tetragonal CuSrAsF (space group P4/nmm)
functional: PET-MAD-S 1.6 (machine-learned potential)
E_form: -1.97 eV atom⁻¹

tetragonal GaTiLaGe2 (space group I-4m2)
functional: DFT (PBEsol)
bulk modulus: 91 GPa

SiH3Cl (space group Cmc21), at 4 GPa
functional: HSE06+BSE
ground-state direct-exciton binding energy: 0.869 eV
E_X (lowest bright state): 5.749 eV
refractive index at 589 nm including excitonic effects: 1.920

tetragonal Zn2CuMg (space group I-4m2)
functional: DFT (LDA)
computed band-gap energy: 0.00 eV

tetragonal Ag2YBa (space group P4/mmm)
functional: hybrid DFT (HSE06)
V/N: 29.0 Å^3/atom

α-NaFeO2-type HfSrN2
functional: DFT (LDA)
V/N: 13.5 Å^3/atom

orthorhombic Mo2V3 (space group Fmmm)
functional: PBEsol+DMFT
largest paramagnetic-state d-shell local moment at long times: 0.194 μ_B
maximum equal-time d-shell moment: 1.859 μ_B
effective mass enhancement: 1.205

Na2SrGeCl6 (space group R3)
functional: DFT (r2SCAN)
density ρ: 2.579 g/cm3
average nearest-neighbor distance: 2.717 Å
a-axis lattice constant: 7.056 Å
c: 18.77 Å
average nearest-neighbor distance at the 6-coordinate Na site: 2.810 Å

Ca8N2Sb2TeSe (space group Amm2)
functional: hybrid DFT (HSE06)
density ρ: 3.721 g/cm3
average nearest-neighbor distance: 2.629 Å
a-axis lattice constant: 6.730 Å
unit cell dimension b: 6.718 Å
c: 15.77 Å
average nearest-neighbor distance at the 9-coordinate Sb site: 3.303 Å

hexagonal ordered HgW0.5Mo0.5N2 (space group P-6m2)
functional: MACE-MPA-0 (machine-learned potential)
remark: doubtful: it relaxed to a cell whose proportions differ from the given one's by over 8%
E_form: 0.14 eV atom⁻¹

rock-salt SnP (space group Fm-3m)
functional: DFT (r2SCAN)
a-axis lattice constant: 5.551 Å
density ρ: 5.813 g/cm3
average nearest-neighbor distance: 2.775 Å
average bond length from Sn to its 6 closest atoms: 2.775 Å
lab value: a = 5.536 Å (NaCl type, high-pressure phase quenched to ambient, powder X-ray diffraction), density = 5.86 g/cm³ (NaCl type, high-pressure phase quenched to ambient, powder X-ray diffraction)

orthorhombic AuAgNa2F8 (space group Fmmm)
functional: PET-MAD-S 1.6 (machine-learned potential)
V/N: 13.5 Å^3/atom

cubic PoO2 (space group Fm-3m)
functional: SOGGA
V/N: 13.3 Å^3/atom
lab value: volume = 15.33 Å³/atom (diffraction)

Be2Ge2PAs3 (space group C2)
functional: PET-OMat-S (machine-learned potential)
E_form: -0.20 eV atom⁻¹

tetragonal PtTiSr2O6 (space group I4/m)
functional: LAK
remark: doubtful
hole effective mass m_h* harmonically averaged over directions: 1.705 m_e

rhombohedral ZnCdMgTeO6 (space group R3)
functional: hybrid DFT (HSE06)
effective mass of electrons: 0.29 m_e

Li2YSbSe4 (space group P2/m)
functional: DFT (r2SCAN)
E_form: -1.33 eV atom⁻¹

tetragonal AgLaTe (space group P4/nmm), uniaxial strain ε = +0.75% along [100]
functional: PET-MAD-S 1.6 (machine-learned potential)
minimum optical phonon frequency ω_min at the Γ point (imaginary modes negative): 32.50 cm-1

orthorhombic Pb3SrSe4 (space group Cmmm)
functional: DFT (LDA)
remark: without LO-TO splitting
ω_max(Γ): 152 cm-1

monoclinic ordered In0.25Ga0.25Al0.5Sb0.5As0.5 (space group Cm)
functional: DFT (r2SCAN)
effective mass of electrons: 0.07 m_e

Mg2ZnO3 (space group I4/mmm), -1.2% uniaxial strain along [110]
functional: DFT (r2SCAN)
avg. transverse strain ε_T: 0.351 %

α-Ti (space group P63/mmc), -2.4% biaxial strain in the (10-10) plane
functional: DFT (PBEsol)
remark: without LO-TO splitting
ω_max(Γ): 225 cm-1

hcp Cd (space group P63/mmc), -1.5% uniaxial strain along [11-20]
functional: DFT (r2SCAN)
remark: doubtful: the k-mesh, or the interpolation on it, may be too coarse
electron-phonon resistivity at 300 K: 13.1 micro-ohm cm
lab value: unstrained Cd (hcp, P63/mmc): resistivity = 6.8 μΩ cm (293 K)

cubic Zn2AgSc (space group F-43m)
functional: DFT (PBEsol)
elastic stiffness constant C44: 52.14 GPa
Drude plasma energy ħω_p averaged over directions: 5.045 eV
direction-averaged resistivity scaling figure of merit (ρ_0λ): 12.74 10⁻¹⁶ Ω m²
Hill-averaged Poisson ratio: 0.366
v_L (polycrystal): 4.327 km/s
polycrystalline shear wave velocity: 1.988 km/s